DFT results

GGA-PBEsol run on PtSn in Pnma finished: E_f = -0.54 eV/atom [experimental value: PtSn (P63/mmc): formation enthalpy -117 kJ/mol (give or take 0.022, at 298 K, by direct calorimetry)]
HSE run on Y2MgAl in P4/mmm finished: E_f = -0.35 eV/atom
GGA-PBEsol run on Ca2IrCuC in P4/mmm finished: E_f = -0.12 eV/atom
r2SCAN+SOC run on NbWSi in Fmmm finished: E_f = -0.38 eV/atom
PET-OMat-S (machine-learned potential) run on Sr4AsSbBr2 in P2/m finished: E_f = -1.56 eV/atom
SOGGA11 run on ordered Y2Si0.5Ge1.5O7 in Pm (remark: doubtful: it includes the strain energy of another functional's geometry) finished: E_f = -2.43 eV/atom
PET-OMat-S (machine-learned potential) run on SnSiC in Imm2 finished: E_f = 0.58 eV/atom
vdW-DF-cx run on TaTiN2 in P31m finished: E_f = -1.51 eV/atom
TM run on Ac2SH4 in R-3m finished: E_f = -1.13 eV/atom
r²SCAN run on CaNiGeSi2 in I4mm finished: E_f = -0.47 eV/atom
PET-OMat-S (machine-learned potential) run on Al3As2Sb in P31m finished: E_f = -0.34 eV/atom
HSE run on Cd2Zn3Al in R-3m finished: E_f = 0.09 eV/atom
RPA@r2SCAN run on ordered W0.5Mo0.5 in P2_1/m finished: E_f = -0.01 eV/atom
DFT-LDA run on beta1-Ni3Si finished: E_f = -0.55 eV/atom [experimental value: formation enthalpy -149 kJ/mol (298 K)]
r²SCAN run on W2C in P-31m finished: E_f = -0.03 eV/atom [experimental value: W2C (P-3m1): formation enthalpy -26.4 kJ/mol (298 K)]
PET-OMAD-S (machine-learned potential) run on Ga5N2As2Sb in R3m finished: E_f = -0.02 eV/atom
GGA-PBEsol run on LaRhAl5 in P4/mmm finished: E_f = -0.56 eV/atom
BEEF-vdW run on Li2LaBiTe4 in P2/m finished: E_f = -0.94 eV/atom
r²SCAN run on LaRh2Zn3 in P6/mmm finished: E_f = -0.57 eV/atom
MACE-MPA-0 (machine-learned potential) run on Hf2Si3C5 in I-4m2 finished: E_f = -0.13 eV/atom
TM run on CaSc2Ni3 in P4/mmm finished: E_f = -0.25 eV/atom
BEEF-vdW run on ScTaO4 in C2/m finished: E_f = -3.24 eV/atom
SevenNet-0 (machine-learned potential) run on ordered BeS0.8Te0.2 in I-4m2 finished: E_f = -0.90 eV/atom
GGA-PBEsol run on LaSrMg4 in F-43m finished: E_f = -0.09 eV/atom